First-principles data

When HCuTlSO5 (P2_1/m, monoclinic) is calculated with DFT (r2SCAN), the maximum site-projected spin moment is 0.698 Bohr magnetons.
We ran r²SCAN+D3(BJ) on an ultrathin sheet of PbMn2Br6 (C2/m, monoclinic) (thickness of 2 layers) and found that its maximum site-projected spin moment is 4.617 Bohr magnetons.
We ran hybrid DFT (HSE06) on the (110) SrV3O8 surface (C2/m, monoclinic) (9.3 Å slab) and found that its maximum site-projected spin moment is 0.665 Bohr magnetons.
When an ultrathin sheet of ordered CoTeCl0.5Br0.5 (Pmm2, orthorhombic) (thickness of 2 layers) is calculated with HISS, the maximum site-projected spin moment is 0.993 Bohr magnetons.
When the (11-20) surface of FeCo4Ni (P3m1) (4.9 Å film) is calculated with hybrid DFT (HSE06) (remark: doubtful: the run may have ended in a false, metastable or unconverged electronic or spin state), the maximum site-projected spin moment is 3.339 Bohr magnetons.
When S substituting for Br (site 2 of 2) in Cs5HBr4 (Fmmm) (1 in 12) is calculated with DFT (PBEsol), the maximum site-projected spin moment is 0.539 Bohr magnetons.
When Na8Cu5O10 (Cm, monoclinic) is calculated with HISS, the maximum site-projected spin moment is 0.724 Bohr magnetons.
When the (100) Sr2MnO3Cl surface (P4/nmm, tetragonal) (7.7 Å slab) is calculated with DFT (LDA), the maximum site-projected spin moment is 3.587 Bohr magnetons.
We ran OFR2 on CaCu3Sn4O12 (Im-3, cubic) and found that its maximum site-projected spin moment is 0.602 Bohr magnetons.
We ran DFT (PBEsol) on a neutral Bi vacancy (site 1 of 2) in SrBi2SnO6 (R3) (30-atom cell) and found that its maximum site-projected spin moment is 0.112 Bohr magnetons.
When the (001) LiUN2 surface (I4_1/amd, tetragonal) (11.0 Å slab) is calculated with hybrid DFT (HSE06), the maximum site-projected spin moment is 0.883 Bohr magnetons.
When the (111) K2VBr6 surface (Fm-3m, cubic) (11.7 Å slab) is calculated with r²SCAN+D3(BJ)-ATM, the maximum site-projected spin moment is 1.165 Bohr magnetons.
When BaTaRhO6 (P312) is calculated with DFT (r2SCAN), the maximum site-projected spin moment is 1.002 Bohr magnetons.
When Ni2Mo3O8 (P6_3mc, hexagonal) is calculated with DFT (LDA), the maximum site-projected spin moment is 1.481 Bohr magnetons. In experiments on it, the ordered moment is 1.1 μB (hexagonal, polar honeycomb M2Mo3O8 type, single crystal, for Ni, 2 K, single-crystal neutron diffraction).
When MgVO3 (Cmcm, orthorhombic) is calculated with DFT (LDA), the maximum site-projected spin moment is 0.968 Bohr magnetons.
We ran DFT (PBEsol) on a Bi-for-S substitution in a sheet of GdSI (1/12 substitution) and found that its maximum site-projected spin moment is 6.943 Bohr magnetons.
When Mo3VSeTe7 (P3m1, trigonal) is calculated with rVV10 (remark: doubtful: the moment doesn't fit the electron count, so bands are partly filled on this k-mesh), the maximum site-projected spin moment is 0.990 Bohr magnetons.
We ran hybrid DFT (HSE06) on the (110) CaV3O8 surface (C2/m, monoclinic) (14.0 Å slab) and found that its maximum site-projected spin moment is 0.835 Bohr magnetons.
When a neutral Cu vacancy in CsCuBr3 (C2221) (40-atom cell) is calculated with DFT (r2SCAN), the maximum site-projected spin moment is 0.494 Bohr magnetons.
We ran HISS on the (0001) neptunium tribromide surface (P6_3/m, hexagonal) (6.5 Å slab) and found that its maximum site-projected spin moment is 3.861 Bohr magnetons.
We ran DFT (LDA) on ZnCr2SnO6 (R3, rhombohedral) and found that its maximum site-projected spin moment is 2.820 Bohr magnetons.
When CsMnBr3 (P63/mmc) is calculated with HISS (remark: not the ground state), the maximum site-projected spin moment is 4.693 Bohr magnetons. In the lab, it shows an ordered moment of 3.3 μB (for Mn, extrapolated to 0 K, by neutron scattering).
When the (11-20) Ir2InO6 surface (P-31m, trigonal) (7.7 Å slab) is calculated with HISS (remark: doubtful: the cells may differ in a second way, such as a distortion that only some of them made, so their differences needn't come from the stated change), the maximum site-projected spin moment is 0.819 Bohr magnetons.
We ran Hartree-Fock on Cu7IrAl8O16 (C2/m, monoclinic) (middle dopant–dopant configuration) (remark: doubtful: the cells may be in different spin or electronic states, so their differences needn't come from the stated change) and found that its maximum site-projected spin moment is 1.043 Bohr magnetons.